| Formula | Symmetry | Case | measured | Functional | Remark | Result |
|---|---|---|---|---|---|---|
| Cu2ZnNiO4 | P4122 | - | - | HSEsol | - | volume per atom 9.4 Å³ per atom |
| YNb3O6 | R32, rhombohedral | temperature: 300 | - | HSE | - | phonon thermal conductivity along c at room temperature from Boltzmann transport calculations with the HSE06 hybrid functional 17.06 W m⁻¹ K⁻¹ |
| Tl2Pt3Sb2O12 | C2/m, monoclinic | - | - | r2SCAN+rVV10 | - | rigidity modulus 25 GPa; Young modulus 65 GPa |
| Ta3Ge | Cmcm | (021) surface | - | r²SCAN | - | surface formation energy 2.59 J/m2 |
| IrTe2 | P-3m1 | - | IrTe2 (C2): volume = 23.77 Å³/atom (100 K, diffraction) | rev-vdW-DF2 | - | volume per atom 24.6 Å³ per atom |
| Sb2Te2S | R-3m | - | - | r2SCAN+D4 | - | volume per atom 30.2 Å³ per atom |
| BeGaHfN3 | Cc, monoclinic | - | - | r²SCAN | - | highest piezoelectric coupling k² for thickness-longitudinal vibration 17.0 %; highest longitudinal piezoelectric charge constant 17.0 pC/N; e33,max 2.46 C/m2; maximum effective transverse piezoelectric coefficient e31,f 1.88 C/m2; largest g33 over all crystal orientations 99.7 mV m/N; maximum piezoelectric energy-harvesting FOM (e31,f)²/(ε_0ε_r) 23.3 GPa |
| NaAlSi8(CN2)6N8 | P2, monoclinic | - | - | PBE0 | - | total magnetic moment per atom 0.00 μB/atom |
| Ag2ZnSiTe4(101) surface | I-4, tetragonal | - | - | r²SCAN | - | surface formation energy 0.28 J/m2 |
| Bi3S4 | R-3m, rhombohedral | - | - | r²SCAN | - | formation energy -0.30 eV atom⁻¹ |
| Tm5Pb3Ge | P63/mcm, hexagonal | - | - | isotropic Eliashberg theory in r2SCAN | - | r2SCAN-based critical temperature within the isotropic Migdal–Eliashberg formalism 0.4 K |
| W3N2(10-11) surface | R-3m, rhombohedral | - | - | r²SCAN | - | surface formation energy 2.22 J/m2 |
| Sr3Ti2O6 | Imm2, orthorhombic | - | - | r²SCAN | - | rigidity modulus 79 GPa; Young modulus 198 GPa |
| AlIr5V6O24 | C2/m, monoclinic | - | - | r2SCAN+U | - | phonon mean free path at 50% cumulative lattice thermal conductivity at room temperature (BTE, r2SCAN+U) 216.8 nm; four-phonon contribution to the total scattering rate of heat-carrying phonons at room temperature (BTE, r2SCAN+U) 2.6 % |
| Be5Si2N6 | Pmm2, orthorhombic | - | - | HSE | - | computed band gap Eg 4.34 eV |
| Sr4Ni3O9 | P321, trigonal | - | - | r2SCAN+U | - | mass density 5.55 g/cc; E_compound − E_competing phases -5 meV atom⁻¹ |
| Mg2Si5O12 | P2/c, monoclinic | - | - | r²SCAN | - | ion-clamped dielectric constant 2.59; lowest zone-center optical phonon frequency 41 cm-1; highest phonon frequency at Γ with the non-analytical term correction 1213 cm-1 |
| Ta2H3(10-14) surface | R-3c, rhombohedral | - | - | r²SCAN | - | vacuum work function 4.39 eV |
| ordered SnSb0.5As1.5 | P-3m1, trigonal | - | - | r2SCAN+rVV10 | - | rigidity modulus 39 GPa; Young modulus 100 GPa |
| Ba3Zn2Ge4 | P-62m, hexagonal | - | - | r²SCAN | - | total magnetic moment per atom 0.00 μB/atom |
| SrAcGaTiO6(012) surface | P21/m, monoclinic | - | - | r²SCAN | - | surface formation energy 1.29 J/m2 |
| ordered Hf0.75Ti0.25 | P63/mmc, hexagonal | wavelength: 633, thickness: 10 | - | r2SCAN, from the optical spectrum | - | Drude plasma energy ħω_p 3.87 eV |
| Bi3AlO6 | Cmc21 | - | - | r2SCANh, of the electrons alone, at long wavelengths | - | optical anisotropy Δn 0.077; refraction index 2.239 |
| Cu2S | P6122 | - | Cu2S (P43212): volume = 15.02 Å³/atom (diffraction) | HSE | - | volume per atom 17.6 Å³ per atom |
| InF3 | Cmcm, orthorhombic | - | - | r²SCAN | - | total magnetic moment per atom 0.00 μB/atom |
| Sr2AlVO6 | Fm-3m, cubic | - | - | r²SCAN | - | rigidity modulus 125 GPa; Young modulus 307 GPa |
| Mg4InAsSe4 | R3m, rhombohedral | - | - | r²SCAN | - | total magnetic moment per atom 0.00 μB/atom |
| Y2Mo4O15 | P21/c | (100) surface | - | r²SCAN | - | surface formation energy 0.44 J/m2 |
| Pb3In2S6 | C2/m, monoclinic | - | - | r²SCAN | - | formation energy -0.64 eV atom⁻¹ |
| NiAs-type NbS | - | - | - | r²SCAN | - | mass density 6.65 g/cc; E_coh 5.77 eV atom⁻¹; DOS(EF) 0.679 per eV per atom |
| Sr2BiI | Fd-3m | temperature: 300 | - | r2SCAN+rVV10 | - | maximum directional lattice thermal conductivity at room temperature from the Boltzmann transport equation with r2SCAN 0.91 W m⁻¹ K⁻¹; isotopically pure average lattice thermal conductivity at room temperature (r2SCAN, BTE) 0.91 W m⁻¹ K⁻¹; proportion of heat-carrying phonon scattering due to four-phonon interactions in an r2SCAN BTE calculation at room temperature 11.8 %; cutoff MFP giving half of the total lattice thermal conductivity at room temperature by the BTE with the r2SCAN meta-GGA 66.5 nm; aa component of the lattice thermal conductivity tensor at room temperature (BTE with r2SCAN force constants) 0.91 W m⁻¹ K⁻¹; component of the lattice thermal conductivity tensor along b at room temperature (DFT-r2SCAN, BTE) 0.91 W m⁻¹ K⁻¹ |
| Mg6GeO8(311) surface | Fm-3m, cubic | - | - | r²SCAN | may be polar | surface formation energy 2.16 J/m2 |